Computed values

Zn2CdBe2S5 (space group R3m), at a pressure of 8 GPa | mBJ | calculated VBM–CBM gap 3.25 eV
Y3C2 (space group R-3m) | rVV10 | calculated VBM–CBM gap 0.00 eV
Ag2YCaGe2 (space group P-3m1) | HSEsol | calculated VBM–CBM gap 0.00 eV
zinc cyanamide (ZnCN2) (space group I-42d), [110] axis strained uniaxially by -0.5% | r2SCAN | calculated VBM–CBM gap 3.87 eV [lab value: unstrained ZnCN2 (I-42d): band gap = 4.32 eV (indirect gap)]
Ag3Ru3W2 (space group Amm2), constrained to the W2Ru3Ir3 lattice | HSE06 | calculated VBM–CBM gap 0.00 eV
Pd2Pt (space group P-3m1), (0001) plane strained biaxially by +1% | HSE06 | calculated VBM–CBM gap 0.00 eV
Pd5Ge (space group C2/m) | HSE03 | calculated VBM–CBM gap 0.00 eV
PtZrSe2Te2 (space group Cm) | HSE06+D3(BJ) | calculated VBM–CBM gap 0.00 eV